Computed values

* rutile tin dioxide (space group P42/mnm), (110) surface, 13.5-Å-thick slab: DFT (r2SCAN) IP 7.82 eV [experimental value: SnO2 (P42/mnm): ionisation energy 7.9 eV (valence band maximum relative to vacuum)]
* CdI2-type FeBr2 (space group P-3m1), sheet, 2 layers: DFT (PBE) net magnetic moment μ 1.33 μ_B/atom
* Pb5Se3Te2 (space group C2/m), (100) surface, 6.4 Å film: PBE0@PBE theoretical Eg 2.04 eV
* C1 Ge11 (space group P3m1), neutral Ge-site vacancy (V_Ge) (site 11 of 11), in the carbon-rich limit, using a cell of 36 atoms: DFT (r2SCAN) (remark: doubtful: it includes the strain energy of another functional's geometry) formation enthalpy 3.14 eV
* C54 TiSi2 (space group Fddd), In substituting for Si, under +2.4% of biaxial strain in the (001) plane, 1 in 24: SevenNet-l3i5 (machine-learned potential) ΔE_sub 1.32 eV
* TiTa3C3 (space group R3m): DFT (LDA) cell volume per atom 11.6 Å^3/atom
* B1 calcium sulfide, (001) surface, 14.1-Å-thick slab: hybrid DFT (HSE06) theoretical minimum vertical band gap 3.453 eV [experimental value: bulk CaS (NaCl type, Fm-3m): smallest direct gap 5.34 eV (single crystal, 2 K, direct gap at X point)]
* ordered InSe0.5S0.5 (space group R3m), two-dimensional structure, N = 2 layers: PBE+D3(BJ) cleavage energy Ecl 0.30 J/m2
* ordered MoS1.25Se0.75 (space group P3m1), neutral antisite Mo on the Se sublattice (Mo_Se) (site 3 of 3), 36-atom cell, μi = μi(pure element): rev-vdW-DF2 formation enthalpy 4.54 eV
* silver (Ag) (space group R-3m), (0001) surface, 7.0-Å-thick slab: MEAM (force field) surface energy per unit area 0.82 J/m2 [experimental value: Ag (Fm-3m): mean surface energy 1.12 J/m² (at the melting point)]
* Mg3ZnO4 (space group Pm-3m), neutral O vacancy (next to 6 Mg), 32-atom cell, from the pure elements: DFT (PBE) formation enthalpy 6.59 eV
* rutile hafnium oxide (space group P42/mnm): HSE06@PBE theoretical Eg 5.81 eV [experimental value: HfO2 (amorphous): band gap 5.7 eV (electron energy loss spectroscopy)]
* wurtzite aluminum nitride (space group P63mc), (10-10) surface, 10.8-Å-thick slab: HSE06@PBE E_vac − E_CBM 2.69 eV [experimental value: AlN (wurtzite, P63mc): electron affinity 1.9 eV (298 K)]
* zinc germanium nitride (ZnGeN2) (space group R3m): DFT (PBE) cell volume per atom 12.0 Å^3/atom [experimental value: ZnGeN2 (Pna21): volume 11.40 Å³/atom (diffraction)]
* C2 Li1 Mg1 Na1 O6 (space group R3): SevenNet-0 (machine-learned potential) bulk elastic modulus 37 GPa
* Hf1 O12 Pb4 Sn1 Zr2 (space group I4mm): SevenNet-0 (machine-learned potential) cell volume per atom 14.8 Å^3/atom